Calculated properties

Within HSE06@PBE, a (11-20) film of CdZnO2 (about 8 Å thick (on the ordered crystal's own axes)) is found to have an ionisation energy of 7.05 eV. When WS2 (R3m) is measured, the ionisation energy is 5.74 eV (film, 1 layer). A sheet of WS2 in P63/mmc (4 layers) was studied in DFT-PBE, where its ionisation energy equals 4.96 eV. Within DFT-PBEsol, the (100) surface plane of Pb3SSeTe in I4mm (film thickness 6.5 Å) is found to have an ionisation energy of 4.49 eV. A sheet of ZrSn2S6 was studied in DFT-PBE, where its ionisation energy equals 6.64 eV. Within HSE06@PBE, a (11-20) slab of Al2GaInP4 in P3m1 (film thickness 9.8 Å) is found to have an ionisation energy of 5.91 eV. Within DFT-PBE, the (001) InGaAlN<sub>3</sub> surface in P2<sub>1</sub>, no. 4 (9.8 Å film) is found to have an ionisation energy of 6.03 eV. Within LAK, the (001) surface of ZnSn2O5 in Cmcm (10.4 Å film) is found to have an ionisation energy of 6.90 eV. Within DFT (r2SCAN), the (001) In<sub>2</sub>WO<sub>6</sub> surface in P4<sub>2</sub>/mnm, no. 136 (9.6 Å film) is found to have an ionisation energy of 5.16 eV. the (11-20) PbSb2O6-type CaSb<sub>2</sub>O<sub>6</sub> surface (5.3 Å film) was studied in DFT-PBEsol, where its ionisation energy equals 7.30 eV. Experiment gives MoTe2 (P63/mmc) an ionisation energy of 4.9 eV ((0001) face, photoemission). Within DFT (r2SCAN), a sheet of 2H-MoTe<sub>2</sub> (3 layers) is found to have an ionisation energy of 4.91 eV. Within DFT (LDA), the (001) Ge surface in P4<sub>3</sub>2<sub>1</sub>2, no. 96 (8.9 Å film, hydrogen-capped) is found to have an ionisation energy of 4.77 eV. the (001) Mg<sub>4</sub>ZnO<sub>5</sub> surface in Immm, no. 71 (14.9 Å film) was studied in RPBE, where its ionisation energy equals 4.12 eV. Within PBEsol+D3(BJ), a sheet of InTe in R3m, no. 160 (1 layer) is found to have an ionisation energy of 5.43 eV. the (11-20) InGa<sub>2</sub>SbAs<sub>2</sub> surface in P3m1, no. 156 (4.3 Å film) was studied in AM05, where its ionisation energy equals 5.01 eV. Within SCAN, a sheet of MoSe2 is found to have an ionisation energy of 5.57 eV. Within HSE06@PBE, the (100) Cd<sub>2</sub>HgTe<sub>3</sub> surface in I-4m2, no. 119 (4.7 Å film) is found to have an ionisation energy of 5.73 eV.